Simulation summary

AlBiInP (R3m), (0001)-plane biaxial strain: -4.5%, cell clamped out of plane by DFT (PBEsol) -> DOS within ~0.2 eV of EF 0.039 states/eV per atom, energy relative to the unstrained structure 51.58 meV per atom, average in-plane stress (tensile positive) -7.109 GPa
PdAs6H12O4 (C2/m) by r²SCAN+rVV10 -> formation enthalpy -0.2 eV atom⁻¹
ordered W2Ga0.5Al0.5C (P-6m2), uniaxial [0001] strain of -0.5% by DFT (PBEsol) -> theoretical energy band gap 0.0 eV
Sb (Im-3m) by PBE+D3(BJ) -> volume 27 Å³ per atom; vs lab value: Sb (R-3m): volume 30.21 Å³/atom (299 K, diffraction)